Al0.75Sc0.25N:Zn,O (layered hexagonal, planarity enforced, Zn = 4.17% of cations, O = 4.17% of anions), σ = 0, single SQS configuration, Al34Sc12Zn2N46O2; PBEsol (remark: not checked against measurements); cell length a: 3.404 Å; c-axis lattice parameter: 4.260 Å
cubic rocksalt (B1) GaN doped with zirconium on 6.25% of the cation sites, charge-balanced by vacancies on 2.08% of the cation sites, σ = 0, single SQS configuration, Ga44Zr3N48; LDA (remark: not checked against measurements); cell length a: 4.214 Å
LiTaO3 [R3c, No. 161], structure type: LiNbO3; PBEsol; cell length a: 5.143 Å; c-axis lattice parameter: 13.776 Å [measured: a = 5.154, c = 13.776 Å (ferroelectric rhombohedral R3c, 300 K, hexagonal setting, neutron powder diffraction)]
Pca2_1 Hf0.5Zr0.5O2:(La,Sc) with 6.25% La and 6.25% Sc on the cation sublattice and 3.12% charge-compensating V_O on the O sublattice, σ = 0, single SQS configuration, Hf14Zr14La2Sc2O62; PBEsol (remark: not checked against measurements; the polar phase is strongly distorted); cell length a: 5.225 Å; b-axis length: 5.075 Å; c-axis lattice parameter: 5.119 Å
(Ca, Zr)-codoped w-AlN with Ca on 4.17% and Zr on 4.17% of cation sites, σ = 0, single SQS configuration, Al44Ca2Zr2N48; r2SCAN (remark: not checked against measurements); cell length a: 3.159 Å; c-axis lattice parameter: 5.015 Å
bulk rock-salt VN, lattice relaxed to vanishing stress; r²SCAN+rVV10 (remark: not checked against measurements); lattice constant a: 4.097 Å
wurtzite GaN with Ca on 8.33% of the cation sites and Sn on 8.33% of the cation sites, stress-free, one quasi-random Ga40Ca4Sn4N48 cell; r²SCAN+rVV10 (remark: not checked against measurements); cell length a: 3.252 Å; c-axis lattice parameter: 5.258 Å
polar Pca2₁ ZrO2 containing Y on 12.5% of cation sites together with compensating O-site vacancies on 3.12% of O sites, (001)-oriented film at +2% biaxial strain, single Zr28Y4O62 special quasirandom structure; LDA (remark: not checked against measurements; a more distorted form of the stress-free polar phase is lower); cell length a: 5.324 Å; b-axis length: 5.157 Å; c-axis lattice parameter: 5.032 Å
wurtzite-type Al0.67Sc0.33N containing Ge at 18.8% of cation sites and charge-balancing cation vacancies at 6.25% of cation sites, σ = 0, single SQS configuration, Al20Sc16Ge9N48; LDA (remark: not checked against measurements); cell length a: 3.278 Å; c-axis lattice parameter: 4.863 Å
wurtzite GaN with Y on 8.33% of the cation sites, (0001) film at +2% biaxial strain, one quasi-random Ga44Y4N48 cell; PBEsol (remark: not checked against measurements); cell length a: 3.300 Å; c-axis lattice parameter: 5.151 Å
wurtzite ZnO with La on 4.17% of the cation sites and compensating vacancies on 2.08% of the cation sites, stress-free, one quasi-random Zn45La2O48 cell; HSE06 (remark: not checked against measurements); cell length a: 3.264 Å; c-axis lattice parameter: 5.265 Å
ZnO:Sc with compensating cation vacancies, layered hexagonal with the layers fixed flat, cation-site fractions 4.17% Sc and 2.08% vacant, σ = 0, single SQS configuration, Zn45Sc2O48; r²SCAN+rVV10; cell length a: 3.422 Å; c-axis lattice parameter: 4.442 Å
rock salt GaN with Zn on 33.3% of the cation sites and Ta on 16.7% of the cation sites, stress-free, one quasi-random Ga24Zn16Ta8N48 cell; PBEsol (remark: not checked against measurements); cell length a: 4.306 Å
La-substituted wurtzite AlN (33.3% cation-site substitution), (0001)-oriented film at +3% biaxial strain, single Al32La16N48 special quasirandom structure; PBEsol (remark: not checked against measurements); cell length a: 3.478 Å; c-axis lattice parameter: 5.246 Å
SrMg2Pd [Cmcm, No. 63], axes a < c < b; r2SCAN; cell length a: 4.378 Å; b-axis length: 11.302 Å; c-axis lattice parameter: 8.198 Å [measured: a = 4.364 Å (single crystal, single-crystal X-ray diffraction, on the paper's own axes)]
Be-Si codoped zincblende AlN with 12.5% and 12.5% of the cations replaced, respectively, σ = 0, single SQS configuration, Al36Be6Si6N48; PBEsol (remark: not checked against measurements); cell length a: 4.304 Å
TiO2 anatase, I41/amd film, (001) orientation, biaxial strain of -2%, a ≤ b along the ideal anatase axes; LDA (remark: not checked against measurements); a-axis length: 3.667 Å; cell length b: 3.667 Å; c-axis lattice constant: 9.782 Å; cell volume per formula unit: 32.89 Å3
SrAl2H2 [P-3m1, No. 164]; r2SCAN; cell length a: 4.521 Å; c-axis lattice parameter: 4.768 Å [measured: a = 4.528, c = 4.721 Å]
wurtzite GaN with Si on 18.8% of the cation sites and compensating vacancies on 6.25% of the cation sites, stress-free, one quasi-random Ga36Si9N48 cell; r²SCAN+rVV10 (remark: not checked against measurements); cell length a: 3.128 Å; c-axis lattice parameter: 5.102 Å
ZrReSi [P-62m, No. 189]; r2SCAN; cell length a: 6.973 Å; c-axis lattice parameter: 3.423 Å [measured: c = 3.457 Å]
wurtzite-type Al0.75Sc0.25N containing Si at 6.25% of cation sites and charge-balancing cation vacancies at 2.08% of cation sites, (0001)-oriented film at -1% biaxial strain, single Al32Sc12Si3N48 special quasirandom structure; LDA (remark: not checked against measurements); cell length a: 3.162 Å; c-axis lattice parameter: 4.992 Å
BaTiO3 in its perovskite form, (001) epilayer, +1% equibiaxial strain, Amm2, pseudocubic axes chosen so that a ≤ b; LDA (remark: not checked against measurements); a-axis length: 3.987 Å; cell length b: 3.987 Å; c-axis lattice constant: 3.907 Å; cell volume per formula unit: 62.12 Å3; average bond angle at anions shared by neighboring octahedra: 173.3 °
rutile TiO2, (001) film strained 25% of the way to the lattice of IrO2, space group P42/mnm, the ideal rutile cell's axes a ≤ b; PBEsol (remark: not checked against measurements); a-axis length: 4.563 Å; cell length b: 4.563 Å; c-axis lattice constant: 2.951 Å; cell volume per formula unit: 30.72 Å3
CrB-type SrGe, unit cell chosen so that c < a < b; PBEsol; cell length a: 4.761 Å; b-axis length: 11.340 Å; c-axis lattice parameter: 4.136 Å [measured: a = 4.808, b = 11.36, c = 4.169 Å (on the paper's own axes)]